compound, symmetry, system, expt., theory, result
orthorhombic Y5Si3N9, Cmce, -, -, r2SCAN meta-GGA, particle elongation (Gibbs–Wulff construction) 1.06; particle flatness (Wulff model) 1.29; largest {hkl} Wulff area fraction 22 %; average surface energy γ_avg of the Wulff particle 1.71 J/m^2; formation energy at a particle size of 5 nm -1.463 eV/atom; sphericity (Wulff construction) 0.95
CaCoN, P42/mmc, "neutral N vacancy, N-rich", -, r2SCAN meta-GGA, formation enthalpy 4.03 eV
ε-InSe, -, -, "band gap = 1.31 eV (4 K, near-band-edge photoluminescence peak)", HSE06 with spin-orbit coupling, Eg (HSE06+SOC) 1.12 eV; HSE06 spin splitting at the valence band maximum 0.000 meV; coefficient of the k-linear term in the valence-band-edge spin splitting calculated with HSE06 0.00 eV Å; proportion of Rashba-type spin texture at the VB edge calculated with HSE06 0.00 %; HSE06 spin splitting at the conduction band minimum 0.000 meV; linear spin-splitting coefficient at the conduction band minimum (HSE06) 0.00 eV Å
Ca3Fe2Zr2SiO12, I41/acd, -, -, r2SCAN+U, ΔEf -3.13 eV/atom